[HSE06 hybrid DFT] In4GaP2Sb3 (R3m): computed energy gap = 0.00 eV
[GGA-PBEsol] hexagonal LiO (P6_3/mmc), (11-20) biaxial strain, ε = +2% (remark: without LO-TO splitting): highest-frequency Γ mode without LO–TO splitting = 816 1/cm; vs measured: unstrained LiO (P63/mmc): highest zone-centre phonon 790 cm⁻¹ (powder, Raman)
[TM] ordered Mg0.5Cd0.5 (P4/mmm), lattice parameters set to PdCd values: average DOS within approximately ±0.2 eV of the Fermi level = 0.281 states/eV per atom
[r2SCAN meta-GGA] Sr2Ag2AsPO8 (Amm2), -1% [010] uniaxial strain: length of lattice vector a = 7.217 Å, b-axis lattice constant = 5.923 Å, cell length c = 9.543 Å, mass density = 5.087 g/cm^3, average nearest-neighbor distance ⟨d_NN⟩ = 1.846 Å, shortest Ag–X distance (X in the first shell) = 2.315 Å
[r2SCAN meta-GGA] ZrCoZn (Cmcm), +0.8% [001] uniaxial strain: lowest zone-centre optic mode frequency (negative when imaginary) = 134.9 1/cm
[PET-OMAD-S (machine-learned potential)] LaPt2Ga (R-3m) (remark: without LO-TO splitting): highest-frequency Γ mode without LO–TO splitting = 193 1/cm
[MACE-MPA-0 (machine-learned potential)] Nb6GaBi (Pm-3): atomic volume = 18.5 Å3/atom
[GGA-PBEsol] Pd3In (Pm-3m), (111) biaxial strain, ε = +1.5%: average DOS within approximately ±0.2 eV of the Fermi level = 0.837 states/eV per atom, mean Fermi velocity ⟨v_F⟩ = 3.458 10⁵ m/s, strain energy per atom = 5.891 meV atom⁻¹, average in-plane stress (σ_xx + σ_yy)/2 (tensile > 0) = 3.868 GPa
[GW (G0W0 from PBEsol)] ordered Mg0.8Zn0.2Se (R-3m): computed direct band gap = 2.309 eV
[r2SCAN meta-GGA] Ti3AgN (P6_3/mmc): atomic volume = 14.2 Å3/atom
[r2SCAN meta-GGA] VHf2NbC4 (Pmmm): ΔE_f = -0.79 eV/atom
[GGA-PBEsol] SrLaSi2 (Cmcm): elastic Debye temperature θ_D = 327.0 K
[PET-MAD-S 1.6 (machine-learned potential)] Tl2CdZnF6 (P4/mmm), at 6 GPa: atomic volume = 14.6 Å3/atom
[r2SCAN meta-GGA] LiAl2BiO6 (R3) (remark: doubtful): hole effective mass m_h* harmonically averaged over directions = 1.871 m₀
[r2SCAN+rVV10] Ni3Cu (I4/mmm): magnetization M = 0.47 μB/atom
[HSE06 hybrid DFT] TaIr (P4/mmm): average DOS within approximately ±0.2 eV of the Fermi level = 0.613 states/eV per atom, mean Fermi velocity ⟨v_F⟩ = 7.401 10⁵ m/s
[PET-OMat-S (machine-learned potential)] K3NbSeTe3 (R3m): atomic volume = 39.2 Å3/atom
[GGA-PBEsol] Al5P2As3 (Imm2): atomic volume = 21.8 Å3/atom
[GGA-PBEsol] La6Al2NO (Fm-3m): modulus of rigidity (Hill average) = 42.82 GPa, polycrystalline Young's modulus (Hill) = 107.3 GPa, elastic tensor component C11 = 141.7 GPa, elastic tensor component C12 = 37.97 GPa, elastic tensor component C44 = 37.68 GPa, Poisson's ratio (Hill) = 0.253
[DFT-LDA] CuMoO4-III, (010) biaxial strain, ε = -1.5% (remark: not the ground state): magnetization M = 0.00 μB/atom
[r2SCAN meta-GGA] In4N2PAs (I-42m) (remark: metallic, and in good metals electrons carry most of the heat; the lattice part leaves out scattering by electrons, so may be too high): lowest zone-centre optic mode frequency (negative when imaginary) = 80.75 1/cm, average lattice thermal conductivity at room temperature = 18.92 W m⁻¹ K⁻¹, lattice thermal conductivity perpendicular to the c axis at room temperature = 20.70 W m⁻¹ K⁻¹, κ_L along the c axis at room temperature = 15.37 W m⁻¹ K⁻¹, isotopically pure lattice thermal conductivity κ_pure at room temperature, averaged over x, y and z = 18.96 W m⁻¹ K⁻¹
[HSE06 hybrid DFT] ordered Cd0.75Zn0.25Se0.75Te0.25 (Pm): atomic volume = 29.0 Å3/atom
[r2SCAN+D4] ordered Hg0.75Zn0.25Se0.25Te0.75 (Pmm2): atomic volume = 31.8 Å3/atom
[rSCAN] MoP (P-6m2), (11-20) biaxial strain, ε = +1.5%: average DOS within approximately ±0.2 eV of the Fermi level = 0.386 states/eV per atom, mean Fermi velocity ⟨v_F⟩ = 6.257 10⁵ m/s
[r2SCAN meta-GGA] ordered Ge0.5Si0.5O2 (I-4), lattice parameters set to SnSiO4 values: computed energy gap = 5.11 eV
[rSCAN] CaMg2Al2Se6 (P1): computed energy gap = 2.41 eV
[GGA-PBEsol] Ti2Se (P6_3/mmc): atomic volume = 16.9 Å3/atom; vs measured: Ti2Se (Pnnm): volume 16.46 Å³/atom (diffraction)
[PBEsol+SOC] MoRu3Co2 (P-6m2): magnetization M = 0.41 μB/atom
[PET-OMat-S (machine-learned potential)] PbSi3Ge4 (P3m1): ΔE_f = 0.16 eV/atom
[r2SCAN meta-GGA] NbZrCN (Pmm2): average DOS within approximately ±0.2 eV of the Fermi level = 0.221 states/eV per atom
[r2SCAN meta-GGA] Al3P2As (Imm2), P = 3 GPa (remark: without LO-TO splitting): highest-frequency Γ mode without LO–TO splitting = 457 1/cm
[GGA-PBEsol] NbVN2 (Imm2), +1.2% uniaxial strain along [001] (remark: doubtful): dimensionless electron–phonon coupling λ_el-ph = 0.093, electronic mean free path ℓ at room temperature = 19.25 nm